crystal; symmetry; system; functional; remark; result; experimental value
CoZn2Te3; Imm2, orthorhombic; -; MACE-MPA-0 (machine-learned potential); -; formation energy from the elements -0.24 eV per atom; -
TiWVN3; Imm2, orthorhombic; -; DFT-PBEsol; -; electronic DOS in a window of about ±0.2 eV centered on the Fermi energy 0.612 states/eV per atom; -
beta-cobalt; -; -; DFT-PBE; -; "elastic constant C11 291.4 GPa; elastic constant C12 187.3 GPa; elastic constant C44 156.6 GPa"; C11 225 GPa (298 K), C12 160 GPa (298 K), C44 92 GPa (298 K)
Sr2PbTiO6; I4/m, tetragonal; -; DFT-PBEsol; -; total-energy difference E − E_P4/mmm -66.07 meV per atom; -
wurtzite aluminum antimonide; P63mc, hexagonal; -; DFT-PBEsol; -; calculated band gap E_g 1.03 eV; AlSb (F-43m): band gap 1.58 eV (indirect)
CuSnO2; -; sheet, +1.6% biaxial strain in its plane; DFT-PBEsol; without LO-TO splitting; highest Γ-point phonon frequency 527 cm⁻¹; -
Zn2SeTe; P3m1; -0.5% biaxial strain in the (11-20) plane; Stillinger-Weber (force field); -; V/N 25.5 Å^3/atom; -
Cu6SeO5; Cm, monoclinic; -; DFT-PBEsol; -; V/N 11.9 Å^3/atom; -